compound, space group, system, observed, theory, volume [Å³/atom]
orthorhombic TiNi3, Fmmm, -, TiNi3 (P63/mmc): volume = 11.67 Å³/atom (diffraction), DFT-LDA, 11
monoclinic CaSbN, P2_1/m, -, -, GAM, 22
tetragonal K2TeCl4, I4/mmm, -, -, r²SCAN, 31
rhombohedral LaZnPO, R-3m, -, -, HSE, 19
CsCl-type InLa, -, -, -, GGA-PBEsol, 30
rhombohedral TaV2MoO6, R3, at 2.5 GPa, -, SevenNet-l3i5 (machine-learned potential), 12
double perovskite Sr2AlNbO6, -, -, -, HSE, 12
hexagonal GeSn, P-6m2, -, -, GFN1-xTB (tight binding), 28
hexagonal LiCdSb, P6_3mc, -, -, r²SCAN, 25
Zn2Ge2P2SbAs, P1, -, -, GGA-PBEsol, 22
monoclinic YNbO4, C2/m, -, YNbO4 (C2/c): volume = 12.22 Å³/atom (diffraction), vdW-DF-C09, 15
tetragonal YLuH4, P4/mmm, 1 + 1 superlattice, -, r²SCAN, 11
monoclinic MgZn2AsClI2, Pm, -, -, r²SCAN, 30
hexagonal V4ZnInN2, P-6m2, -, -, r2SCAN+rVV10+SOC, 12
hollandite TiO2, I4/m, -, TiO2 (P42/mnm): volume = 10.41 Å³/atom (diffraction), GGA-PBEsol, 13
NiCu2Al4, I4/mmm, -, -, DFT-LDA, 13